| compound | space group | system | functional | remark | result | expt. |
|---|---|---|---|---|---|---|
| cubic thallium(III) oxide | - | - | r²SCANh | - | calculated band gap 0.17 eV | band gap = 1.4 eV |
| tetragonal KN3 | I4/mcm | - | HSE06 hybrid DFT | of the electrons alone, at long wavelengths | refractive index 1.55; birefringence 0.217 | size of the birefringence = 0.14 (at 589 nm, approximate value) |
| K₂Ce(PO₄)₂ | I4₁/amd | - | DFT (PBE) | - | formation energy -2.57 eV/atom | - |
| WCl4 | C2/m | - | optB88-vdW | - | volume 23.3 Å³/atom | - |
| calcium tetraborate | P2₁/c | - | PET-OMATPES (a learned potential that was trained on r²SCAN), at its own relaxed structure and not DFT's | - | formation energy -2.79 eV/atom | formation enthalpy = -798.8 kcal/mol (single crystal, 298 K) |
| copper metaborate CuB₂O₄ | - | - | B3LYP | - | net magnetic moment 0.10 μB/atom | - |
| gamma-copper(I) iodide | - | - | r²SCAN0 | - | bulk modulus 40 GPa | bulk modulus = 35.5 GPa |
| hexagonal pentatitanium trisilicide | - | - | DFT-LDA | - | spin moment of Ti 0.00 μB | - |
| orthorhombic copper germanate | - | - | r2SCAN meta-GGA | - | formation energy -1.36 eV/atom | - |
| Co2TiGa | Fm-3m | - | rev-vdW-DF2 | - | lattice constant a 5.795 Å | a = 5.85 Å |
| γ-titanium aluminide | P4/mmm | - | MS2 | - | isotropic shear modulus 77.4 GPa; isotropic Young's modulus 189 GPa; isotropic Poisson's ratio 0.224; elastic constant C11 214 GPa; elastic constant C12 59.4 GPa; elastic constant C13 78.8 GPa | TiAl (γ, P4/mmm): shear modulus = 75.7 GPa (298 K), Young's modulus = 170 GPa (298 K, approximate), Poisson's ratio = 0.238 |
| chalcopyrite CdGeAs2 | I-42d | - | r2SCAN meta-GGA | - | volume 25.3 Å³/atom | - |
| Re₄Si₇ | Cm | - | r²SCAN0 | - | calculated band gap 1.06 eV | ReSi1.75 (alloy, triclinic, P1): band gap = 0.12 eV (298 K, indirect, optical measurements) |
| perovskite potassium magnesium fluoride | - | on the r2SCAN structure | r²SCAN with independent particles and r²SCAN's gap, at long wavelengths | - | refractive index 1.44; birefringence 0.000 | refractive index = 1.392 (at 589 nm) |
| monoclinic zinc tungstate | - | on the r2SCAN structure | G0W0@r²SCAN | - | calculated band gap 4.58 eV | - |
| KV₂O₄(IO₃)₃ | Ima2 | - | DFT (PBEsol) | - | lattice constant a 13.773 Å; lattice constant b 10.188 Å; lattice constant c 7.871 Å | a = 14.136, b = 10.201, c = 8.064 Å (293 K, diffraction, on the paper's own axes) |
| calcium metagermanate perovskite | Pnma | - | SCAN | - | isotropic shear modulus 115 GPa; isotropic Young's modulus 289 GPa; isotropic Poisson's ratio 0.252; elastic constant C11 331 GPa; elastic constant C12 120 GPa; elastic constant C13 113 GPa | shear modulus = 109.5 GPa (ultrasonic interferometry with synchrotron X-rays) |
| CsCl-type cesium bromide | - | - | r²SCAN+rVV10 | - | TO phonon at Γ 78.4 cm⁻¹ | zone-centre TO phonon = 76 cm⁻¹ (CsCl structure, 80 K, inelastic neutron scattering) |
| AlB2-type uranium diboride | - | - | SCAN | - | net magnetic moment 0.00 μB/atom | - |
| zinc-blende manganese sulfide | - | - | HSE06 hybrid DFT | - | calculated band gap 3.50 eV | - |
| cubic strontium chloride | - | - | revPBE | - | isotropic shear modulus 11.5 GPa; isotropic Young's modulus 30.5 GPa; isotropic Poisson's ratio 0.327; elastic constant C11 60.8 GPa; elastic constant C12 13.6 GPa; elastic constant C13 13.6 GPa | shear modulus = 14.34 GPa (fluorite, 300 K, Hill average of single-crystal constants, pulse ultrasonic elastic constants), Poisson's ratio = 0.292, C11 = 70.2 GPa (195 K, ultrasonic pulse echo), C12 = 16 GPa (fluorite, single crystal, 300 K, ultrasonic) |
| ScCo2 | Fd-3m | - | PET-OMATPES (a learned potential that was trained on r²SCAN), at its own relaxed structure and not DFT's | - | formation energy -0.28 eV/atom | formation enthalpy = -97.5 kJ/mol, or -0.337 eV per atom (give or take 0.022, by direct synthesis calorimetry) |
| Ba₃Gd₂P₄S₁₆ | Pbcn | - | r²SCAN+rVV10 | in its own antiferromagnetic order | net magnetic moment 0.00 μB/atom | - |
| indium(I) iodide | Cmcm | - | HSE06 hybrid DFT | - | electronic permittivity 7.53 | electronic permittivity = 7.7 |
| calcite-type manganese carbonate | - | - | PBE0 | - | calculated band gap 6.25 eV | - |
| pyrite-type rhodium diselenide | - | - | HSE06 hybrid DFT | - | calculated band gap 0.00 eV | RhSe2 (phase not stated): optical gap = 0.6 eV (298 K) |
| rock-salt CaO | Fm-3m | - | BLYP | - | TO phonon at Γ 247 cm⁻¹ | zone-centre TO phonon = 295 cm⁻¹ |
| pyrochlore La2Hf2O7 | Fd-3m | - | revTPSS | without LO-TO splitting | highest zone-center phonon frequency 750 cm-1 | highest zone-centre phonon = 755 cm⁻¹ (pyrochlore, powder, highest Raman-active mode, F2g, Raman spectroscopy) |
| LiCu₃TiS₄ | P4̄3m | - | r2SCAN meta-GGA | - | formation energy -0.97 eV/atom | - |
| Sr(NO3)2 | Pa-3 | - | BLYP | - | isotropic shear modulus 8.32 GPa; isotropic Young's modulus 22.4 GPa; isotropic Poisson's ratio 0.348; elastic constant C11 32.4 GPa; elastic constant C12 20.6 GPa; elastic constant C13 20.6 GPa | shear modulus = 11.5 GPa (293 K, Hill average of single-crystal elastic constants), Young's modulus = 36 GPa (298 K, Hill average of single-crystal elastic constants), Poisson's ratio = 0.347 (293 K, Hill average of single-crystal elastic constants), C11 = 42.55 GPa (293 K, ultrasonic), C12 = 29.21 GPa (cubic, single crystal, 293 K) |
| cristobalite-type BPO4 | I-4 | on the r2SCAN structure | r²SCAN with independent particles and G0W0's gap, at long wavelengths | - | refractive index 1.53; birefringence 0.0114 | refractive index = 1.597 (high-cristobalite type, at 589 nm, mean index), size of the birefringence = 0.0052 (at 1014 nm) |
| titanium oxybromide | Pmmn | on the r2SCAN+U+rVV10 structure | r²SCAN with its own U and V | - | spin moment of Ti 0.71 μB | - |